First-principles data

Sr₂HfGeO₆ (space group #225) was studied in HSE06@PBE, where its calculated smallest direct gap equals 6.427 eV.
AuBeSb (space group P63mc) was studied in LAK, where its volume equals 21.2 Å³ per atom.
Within SevenNet-0 (machine-learned potential), CsRbPbCl₆ (space group #216) is found to have an energy of formation of -1.42 eV per atom.
Within r2SCAN meta-GGA, a two-dimensional crystal of WMo₃O₁₂ (+2% in-plane uniaxial strain perpendicular to the shortest lattice vector, other dimensions fixed) is found to have a uniaxial stress, positive in tension of 4.067 N/m.
Sr₂CoMnO₅ (space group #123) (under uniaxial strain of +1.2% in the [001] direction) was studied in DFT (PBE), where its volume equals 12.7 Å³ per atom.
LaTaO4 (space group C2/c) was studied in DFT (PBEsol), where its volume equals 13.5 Å³ per atom. When LaTaO4 (Cmc21) is measured, the volume is 13.70 Å³/atom (diffraction).
A sheet of ZnSiS3 was studied in DFT (PBE), where its calculated band gap equals 0.00 eV.
Within GFN1-xTB (tight binding), Al₄As₃Sb (space group #160) (+2% (0001) biaxial strain, out-of-plane dimension fixed) is found to have an energy relative to the unstrained cell of 8.100 meV/atom and a mean in-plane stress, positive in tension of 2.730 GPa.
ScIn₃B₃ (space group #160) was studied in DFT-LDA, where its calculated band gap equals 0.00 eV.
MoAl₂ (space group #123) (+1.5% equibiaxial strain in (001)) was studied in DFT (PBE), where its volume equals 19.6 Å³ per atom.
cuprite Cu₂O was studied in LAK, where its calculated band gap equals 0.85 eV. In experiments on it, the band gap is 2.2 eV (0 K).
Zr2WVN4 (space group Cm) was studied in r2SCAN meta-GGA, where its mean distance from the V site to its 6 nearest neighbours equals 2.179 Å.
Within PBE+U, La4CuAlO8 (space group C2/m) (+2.4% biaxial strain in the (010) plane) is found to have a calculated smallest direct gap of 1.339 eV.
Mn2AlB2 MAB phase (space group Cmmm) (spins ferromagnetic) was studied in r2SCAN meta-GGA, where its density of states within about 0.4 eV of the Fermi level equals 0.396 states/eV per atom, its spin polarisation near the Fermi level equals 40.74 % and its largest spin moment on one atom equals 0.527 μB. Experimentally, Mn2AlB2 (Cmmm) has an ordered moment of 0.71 μB (for Mn, 1.6 K, neutron powder diffraction).
Within PBE+D3(BJ), 2H-SnS₂ is found to have a shear modulus (Hill average) of 23.19 GPa, a Young's modulus (Hill average) of 57.22 GPa, an energy relative to the Fd-3m structure of -5.33 meV/atom and a Poisson's ratio (Hill average) of 0.234.
Ru₃Pd₂Ge₂Si₃ (space group #65) (at p = 4.5 GPa) was studied in MACE-MPA-0 (machine-learned potential), where its volume equals 13.4 Å³ per atom.
Ta₄RuN₅ (space group #187) was studied in PET-OMat-S (machine-learned potential), where its energy of formation equals -0.78 eV per atom.
Sm₂Mn₄Pt₃Al₅ (space group #63) was studied in DFT (PBE), where its energy of formation equals -0.54 eV per atom.
rhombohedral BaTiO₃ was studied in PBEsol0, where its calculated smallest direct gap equals 5.185 eV. When BaTiO3 (tetragonal, P4mm) is measured, the smallest direct gap is 3.05 eV (single crystal, 298 K, from k^2 extrapolation, optical absorption edge).
Pb₂SeTe (space group #156) was studied in r2SCAN meta-GGA (remark: without LO-TO splitting), where its top optical phonon equals 117 cm⁻¹.
tetragonal SrTiO₃ (space group #140) (-3% equibiaxial strain in (001)) was studied in rigid-ion Morse (force field) (remark: doubtful; without LO-TO splitting), where its top optical phonon equals 757 cm⁻¹. In the lab, unstrained SrTiO3 (cubic perovskite, Pm-3m) shows a highest zone-centre phonon of 546 cm⁻¹ (earlier experimental reports).
Within LAK, TiO₂ (space group #154) (+0.8% equibiaxial strain in (0001)) is found to have a volume of 20.2 Å³ per atom. When unstrained TiO2 (P42/mnm) is measured, the volume is 10.39 Å³/atom (300 K, diffraction).
Within r2SCAN meta-GGA, ScYO3 (space group R32) is found to have an energy of formation of -3.81 eV per atom.
Sn₂SiC₂ (space group #160) was studied in DFT-LDA, where its energy of formation equals 1.09 eV per atom.
Within DFT (PBE), TaWC (space group #156) (at the lattice parameters of HfWC) is found to have a density of states within about 0.2 eV of the Fermi level of 0.376 states/eV per atom and a mean Fermi velocity of 6.334 10⁵ m/s.
AgNO₃ (space group #167) was studied in r2SCAN meta-GGA, where its density equals 6.079 g/cm³, its mean distance to the nearest neighbour equals 1.902 Å, its lattice constant a equals 5.096 Å, its lattice constant c equals 12.38 Å and its mean distance from the N site to its 6 nearest neighbours equals 1.849 Å. Measurements on AgNO3 (Pbca) find a density of 4.352 g/cm³ (292 K).
Within DFT (PBE), InB₃P₂Sb₂ (space group #6) is found to have a mean distance from the B site to its 4 nearest neighbours of 2.110 Å.
Within DFT (PBE), MgZn₂Se₃ (space group #156) is found to have a lowest optical phonon at the zone centre (negative if imaginary) of 46.33 cm⁻¹ and a mean electronic relative permittivity of 6.362.
NbW2MoS8 (space group P3m1) (+1.6% biaxial strain in the (0001) plane) was studied in GFN1-xTB (tight binding), where its volume equals 17.5 Å³ per atom.
ZrSn₃O₈ (space group #3) was studied in LDA+U, where its mean electron mass equals 0.29 electron masses.
AgZn₂InSe₄ (space group #8) was studied in DFT-LDA (remark: doubtful: it includes the strain energy of another functional's geometry), where its energy of formation equals -0.44 eV per atom.
Within revPBE, AlVGe₂ (space group #160) (remark: doubtful) is found to have a density of states within about 0.2 eV of the Fermi level of 0.665 states/eV per atom.